Simulation summary

At the DFT-r2SCAN level, ZrOSe in P2_13, #198 shows an E_form of -2.63 eV per atom. According to DFT-HSE06, LiSi2N3 in Cmc2_1, #36 has an E_form of -1.23 eV per atom. According to DFT-r2SCAN, Al7ZrTi8N16 in P-1 has an E_form of -1.58 eV per atom. According to DFT-r2SCAN, HfZrRe2 in Fm-3m, #225 has an E_form of -0.28 eV per atom. According to DFT-r2SCAN, Ca2Pd4As3 in I-4m2, #119 has an E_form of -0.86 eV per atom. At the DFT-r2SCAN level, YCu2Sb2 in P4/nmm, #129 shows an E_form of -0.35 eV per atom. At the DFT-r2SCAN level, Hf5BN4 in I4/m, #87 shows an E_form of -1.72 eV per atom. According to DFT-r2SCAN, MgAg12Zn6 in R-3, #148 has an E_form of -0.04 eV per atom. According to r2SCAN+rVV10, KBi5Nb4O18 in Cm, #8 has an E_form of -2.27 eV per atom. According to DFT-r2SCAN, LaGaGe2O7 in P2_1/c, #14 has an E_form of -2.38 eV per atom. At the DFT-r2SCAN level, Co5Pt7 in Cm shows an E_form of -0.10 eV per atom. According to r2SCAN+rVV10, BaMgSi in Pnma, #62 has an E_form of -0.44 eV per atom. According to DFT-r2SCAN, Zr6Cu7Zn16 in Fm-3m has an E_form of -0.28 eV per atom. According to DFT-r2SCAN, BaTaO2N in P4/mmm, #123 has an E_form of -2.58 eV per atom. According to DFT-r2SCAN, AgCuCdSiSe4 in Pc, #7 has an E_form of -0.46 eV per atom. At the r2SCAN+rVV10 level, (NH4)2Mg3(SO4)3(OH)2·2H2O in Cmc2_1, #36 shows an E_form of -1.49 eV per atom. According to DFT-r2SCAN, MgTiN2 in R32, #155 has an E_form of -1.56 eV per atom. According to DFT-PBEsol, LiHg3 in P6_3/mmc, #194 has an E_form of -0.26 eV per atom. Measurements on it find a formation enthalpy of -113 kJ/mol. According to DFT-r2SCAN, B33 HfNi in Cmcm, #63 has an E_form of -0.50 eV per atom. When it is measured, the formation enthalpy is -96.7 kJ/mol (by direct synthesis calorimetry). According to r2SCAN+U, BiTi7Si8O28 in C2, #5 has an E_form of -3.04 eV per atom. At the r2SCANh level, Ag3SbS4 in Pmn2_1, #31 shows an E_form of -0.21 eV per atom. At the r2SCAN+rVV10 level, RbAuBi2 in Cmcm, #63 shows an E_form of -0.18 eV per atom. At the DFT-r2SCAN level, CuCd2GaS4 in I-42m, #121 shows an E_form of -0.73 eV per atom. At the DFT-HSE06 level, AlThSbO6 in P-31c, #163 shows an E_form of -2.77 eV per atom. According to DFT-r2SCAN, MgTi12Ni4Al8C4 in F-43m, #216 (NSP calculation) has an E_form of -0.60 eV per atom. At the DFT (LDA) level, HfNbB2 in Amm2, #38 shows an E_form of -0.80 eV per atom. According to DFT-r2SCAN, La4C in Pm-3m, #221 (NSP calculation) has an E_form of 0.04 eV per atom. According to DFT-r2SCAN, La2MoO5 in P4/m has an E_form of -3.19 eV per atom. At the DFT-r2SCAN level, Sm2PdGa3 in Cm shows an E_form of -0.84 eV per atom. At the DFT-r2SCAN level, Y4CdS2 in Cmcm, #63 shows an E_form of -1.44 eV per atom. At the r2SCAN+rVV10 level, YPd3Al2 in Imma, #74 shows an E_form of -0.91 eV per atom. At the r2SCAN+rVV10 level, Ba3VAs3O in Pnma, #62 shows an E_form of -1.64 eV per atom.